Cs3(HSeO4)(SeO4) (P21/m): calculated and measured properties

Volume. Calculations give 19.52 Å³/atom with r2SCAN meta-GGA. In the lab it is 18.91 Å³/atom (diffraction).